Within r2SCAN meta-GGA, Co2(PO4)(OH) (cobalt hydroxyphosphate) (space group Cc, No. 9) is found to have a magnetic moment of 0.0 μB/atom. Within r2SCAN meta-GGA, BaCuNpS3 (space group Cmcm, No. 63) is found to have a magnetic moment of 0.7 μB/atom. Within DFT (PBE), OsSiTa (space group Pnma, No. 62) is found to have a magnetic moment of 0.0 μB/atom. Within DFT (PBE), BeNaP (space group P63/mmc, No. 194) is found to have a magnetic moment of 0.0 μB/atom. Within r²SCAN+rVV10, Cs4FeI2S2 (space group Cmmm, No. 65) is found to have a magnetic moment of 0.0 μB/atom. Within r2SCAN meta-GGA, NaSrRuTcO6 (space group P21) is found to have a magnetic moment of 0.0 μB/atom. Cu6FeO8 (space group Fm-3m) was studied in r2SCAN meta-GGA, where its magnetic moment equals 0.3 μB/atom. Sr2ZnSb2 (space group Ibam) was studied in r²SCAN+rVV10, where its magnetic moment equals 0.0 μB/atom. Within r²SCAN+U, LiO3W (space group Cc, No. 9) (remark: the magnetic order is undecided) is found to have a magnetic moment of 0.2 μB/atom. Ni8Te (space group I4/mmm, No. 139) was studied in r²SCAN+rVV10, where its magnetic moment equals 0.4 μB/atom. Within r2SCAN meta-GGA, SbSr (space group P-6m2, No. 187) is found to have a magnetic moment of 0.0 μB/atom. Within r²SCAN+rVV10, NaB3O5 (sodium triborate) (space group C2/c, No. 15) is found to have a magnetic moment of 0.0 μB/atom. Within DFT (PBE), Fe2MnSi (space group P4/mmm) is found to have a magnetic moment of 1.5 μB/atom. In experiments on Fe2MnSi (Fm-3m), the saturation moment per atom is 0.4625 μB (2 K, spontaneous magnetization). BaGe2Rh2 (space group I4/mmm, No. 139) was studied in r²SCAN+rVV10, where its magnetic moment equals 0.0 μB/atom. AlCd2KS4 (space group I-42m, No. 121) was studied in r²SCAN+rVV10, where its magnetic moment equals 0.0 μB/atom. Within r2SCAN meta-GGA, Cs7Fe4As4I5 (space group P4/mmm) is found to have a magnetic moment of 0.0 μB/atom. Within r²SCAN+U, Ti2I3Cl3 (space group Cm) (remark: the magnetic order is undecided) is found to have a magnetic moment of 0.2 μB/atom. Cl4Mn2O (space group P-1, No. 2) was studied in r2SCAN meta-GGA, where its magnetic moment equals 0.0 μB/atom. Within r²SCAN+U, MnAsO4·H2O (space group C2/c) is found to have a magnetic moment of 0.0 μB/atom. V2ReO6 (space group P42/mnm) was studied in r2SCAN meta-GGA, where its magnetic moment equals 0.6 μB/atom. AsCaFe (space group Pnma, No. 62) was studied in r2SCAN meta-GGA (remark: the magnetic order is undecided), where its magnetic moment equals 1.0 μB/atom. Within r2SCAN meta-GGA, MgRuSi (space group Pnma, No. 62) is found to have a magnetic moment of 0.0 μB/atom. Ba2C5N10Tb2 (space group Cmcm, No. 63) was studied in r²SCAN+rVV10 (remark: 4f moments left out), where its magnetic moment equals 0.0 μB/atom. Within r2SCAN meta-GGA, Al2GaNi3 (space group P4/mmm, No. 123) is found to have a magnetic moment of 0.0 μB/atom. LaRbS2 (space group R-3m, No. 166) was studied in r²SCAN+rVV10, where its magnetic moment equals 0.0 μB/atom. Within r2SCAN meta-GGA, IrOs2Ta2Zr (space group Cmmm, No. 65) is found to have a magnetic moment of 0.0 μB/atom. Within DFT (PBE), LiMgMn2Te4 (space group I-4, No. 82) is found to have a magnetic moment of 1.1 μB/atom. CoI5V (space group P-1, No. 2) was studied in r²SCAN+U+rVV10, where its magnetic moment equals 0.0 μB/atom. Within r2SCAN meta-GGA, Li4Ag2Sb4S9 (space group C2/m) is found to have a magnetic moment of 0.0 μB/atom. Within r²SCAN+rVV10, AlClS (space group Pca21, No. 29) is found to have a magnetic moment of 0.0 μB/atom. BeNbRh (space group P-62m, No. 189) was studied in r2SCAN meta-GGA, where its magnetic moment equals 0.0 μB/atom. LaGd(NH2)6 (space group R-3) was studied in r²SCAN+rVV10 (remark: the magnetic order is undecided), where its magnetic moment equals 0.3 μB/atom.